How well do first-principles methods describe MgFe6Ge6 (P6/mmm)?

### Lattice constant a
| source | value | notes |
|---|---|---|
| r2SCAN | 5.049 Å | calculated |
| PBEsol | 4.962 Å | calculated |
| PBE | 5.037 Å | calculated |
| lab | 5.067 Å | - |

### Volume
| source | value | notes |
|---|---|---|
| PBEsol | 12.93 Å³/atom | calculated |
| CHGNet 0.3.0 (machine-learned potential) | 13.73 Å³/atom | calculated |
| PBE | 13.58 Å³/atom | calculated |
| r2SCAN | 13.84 Å³/atom | calculated |
| lab | 13.76 Å³/atom | diffraction |

### Lattice constant c
| source | value | notes |
|---|---|---|
| PBE | 8.055 Å | calculated |
| r2SCAN | 8.182 Å | calculated |
| PBEsol | 7.885 Å | calculated |
| lab | 8.047 Å | - |
| lab | 8.045 Å | diffraction |

### Density
| source | value | notes |
|---|---|---|
| PBEsol | 7.853 g/cm³ | calculated |
| PBE | 7.48 g/cm³ | calculated |
| r2SCAN | 7.34 g/cm³ | calculated |
| lab | 7.3 g/cm³ | - |